Computed values

Crystal	Space group	Theory	ΔEf [eV per atom]	experiment
AlOs	No. 221	optB86b-vdW on r²SCAN geometries	-0.37	formation enthalpy -77 kJ/mol (powder, direct synthesis calorimetry)
MoSi2	I4/mmm	DFT-r2SCAN	-0.46	formation enthalpy -131.9 kJ/mol (298 K)